Calculated properties

Q: What does LDA give for TaNbWMo (I4/mmm) (-1.5% biaxial strain in the (001) plane)?
A: The volume is 15.8 Å³ per atom.

Q: What does TM give for Al3As6PSb4 (R3m)?
A: The volume is 28.7 Å³ per atom.

Q: What does r2SCAN give for CaMg2S2Se (Immm)?
A: The volume is 20.6 Å³ per atom.

Task: estimate the r2SCAN result for rutile-type O2Zr.
Answer: volume 12.9 Å³ per atom
Measurements on O2Zr (P21/c) find a volume of 11.72 Å³/atom (diffraction).

Task: estimate the rVV10 result for Br2ClI (C2/m) (+3% (001) biaxial strain) (remark: doubtful: it relaxed to a cell whose proportions differ from the given one's by over 8%).
Answer: volume 33.1 Å³ per atom

Task: estimate the PBEsol result for AsIn6NP4 (P3m1) (at 0.5 GPa).
Answer: volume 23.9 Å³ per atom

Task: estimate the LDA result for B1 OZn (-1.5% strain applied along the [001] axis).
Answer: volume 9.3 Å³ per atom
As measured, unstrained OZn (P63mc) has a volume of 11.90 Å³/atom (293 K, diffraction).

Q: What does mBEEF give for K2Mg3Na2P4Zn (Fmm2)?
A: The volume is 22.6 Å³ per atom.

Q: What does MACE-MPA-0 (machine-learned potential) give for CdNa2O4Sn (I-4)?
A: The volume is 16.6 Å³ per atom.

Task: estimate the PBEsol result for HgMg4STe4 (R3m).
Answer: volume 31.3 Å³ per atom

Q: What does LDA give for CaLaS2 (R-3m)?
A: The volume is 22.8 Å³ per atom.

Task: estimate the r2SCAN result for AsCa2Na2P (P4mm).
Answer: volume 29.2 Å³ per atom